tetragonal spinel LiZnNbO4 | PBE+D3 | calculated band gap 2.94 eV
kyawthuite (BiSbO4) (#15) | B3LYP | lattice constant a 12.184 Å | lattice constant b 4.948 Å | lattice constant c 5.653 Å | cell angle β 102.26 degrees; vs experiment: b = 4.878 Å (single crystal, single-crystal XRD, on the paper's own axes)
scheelite CaWO4 | PBE+U | electronic permittivity 3.73; vs experiment: electronic permittivity 3.75 (scheelite, along c)
CsBiGeS4 (#14), structure relaxed with r2SCAN+rVV10 | LC-ωPBE | calculated band gap 7.00 eV; vs experiment: CsBiGeS4 (monoclinic): band gap 2.28 eV